Calculations on monoclinic Ba2Sn3O8 in C2/m with HSE06 yield a lattice constant a of 12.60 Å, a lattice constant b of 6.482 Å, a lattice constant c of 5.465 Å, a density of 6.011 g/cm³, a mean distance to the nearest neighbour of 2.137 Å and a β of the conventional cell of 110.1 °.
With HSE06, we obtain for substitutional Au on the Si site (Au(Si)) in hexagonal Bi2Si3O9 in P6_3/m (1 of 6 replaced) a lattice constant a of 6.819 Å, a lattice constant c of 9.771 Å, a mean distance from the doped site to its 4 nearest neighbours of 1.971 Å and a change in volume per atom of 0.143 %.
Calculations on Se substituting for Te (next to 3 Cd and 1 Zn) in Cd4ZnTe5 in I-4 (1 in 15) with r2SCAN yield a lattice constant a of 10.17 Å, a lattice constant c of 6.443 Å, a mean distance from the doped site to its 4 nearest neighbours of 2.642 Å and a change in volume per atom of -1.340 %.
With r2SCAN, we obtain for D024 TiPt3 in P63/mmc a lattice constant a of 5.550 Å and a lattice constant c of 9.040 Å. In the lab, it shows a = 5.52, c = 9.019 Å (D0_24).
Calculations on greenockite (cadmium(II) sulfide) with r2SCAN yield a lattice constant a of 4.164 Å and a lattice constant c of 6.766 Å. In the lab, it shows a = 4.136, c = 6.714 Å.
With r2SCAN, we obtain for substitutional Si on the Ti site (Si(Ti)) in tetragonal TiAu2 in I4/mmm (1 of 9 replaced) a lattice constant a of 3.437 Å, a lattice constant c of 8.576 Å, a mean distance from the doped site to its 10 nearest neighbours of 2.811 Å and a change in volume per atom of 0.086 %.
With r2SCAN, we obtain for monoclinic Ba6PtS5 in C2/m a lattice constant a of 7.862 Å, a lattice constant b of 13.62 Å and a lattice constant c of 7.864 Å.
With PBEsol, we obtain for ZrCo2As2 in P4/nmm a lattice constant a of 3.963 Å, a lattice constant c of 9.074 Å, a density of 8.365 g/cm³, a mean distance to the nearest neighbour of 2.407 Å and a shortest distance between two atoms of 2.227 Å.
With r2SCAN, we obtain for tetragonal Hf4NiGe in I422 a lattice constant a of 6.471 Å and a lattice constant c of 5.327 Å.
With r2SCAN, we obtain for Zn substituting for Ag in Au3Ag2In3 in P63/mcm (1 in 8) a lattice constant a of 8.083 Å, a lattice constant c of 5.766 Å, a mean distance from the doped site to its 14 nearest neighbours of 3.052 Å and a change in volume per atom of -0.751 %.
Calculations on tetragonal Au3Ag2 in P4/m with r2SCAN yield a lattice constant a of 6.489 Å and a lattice constant c of 4.129 Å.
With r2SCAN, we obtain for orthorhombic Pb2SSe in Pmmm a lattice constant a of 4.292 Å, a lattice constant b of 6.084 Å and a lattice constant c of 12.89 Å.